DFT results

[r²SCAN+SOC] AlBN2 in R3m: computed minimum direct energy gap = 4.627 eV
[PBE+D3(BJ)] MgZn3Se4 in Pmm2: computed minimum direct energy gap = 1.663 eV
[PBE+D3(BJ)] In3GaTe4, ultrathin sheet, strained +3% along both in-plane axes: computed minimum direct energy gap = 0.919 eV
[PBE+D3] MgO in Fm-3m, at 1.5 GPa: computed minimum direct energy gap = 4.809 eV; vs observed: MgO (Fm-3m) at ambient pressure: band gap = 7.77 eV
[HSE06] LuNbO4 in P21: computed minimum direct energy gap = 4.277 eV
[HSE06] Sr2BiTaO6 in R-3, +3% biaxial strain parallel to (0001): computed minimum direct energy gap = 3.249 eV
[HSE06+D3(BJ)] MgZn3O4 in Cm: computed minimum direct energy gap = 2.941 eV; vs observed: Mg0.25Zn0.75O (alloy, wurtzite, P63mc): band gap = 3.8 eV (film, 300 K, optical absorption)
[PBE] SnBi4Te7 in P-3m1: computed minimum direct energy gap = 0.334 eV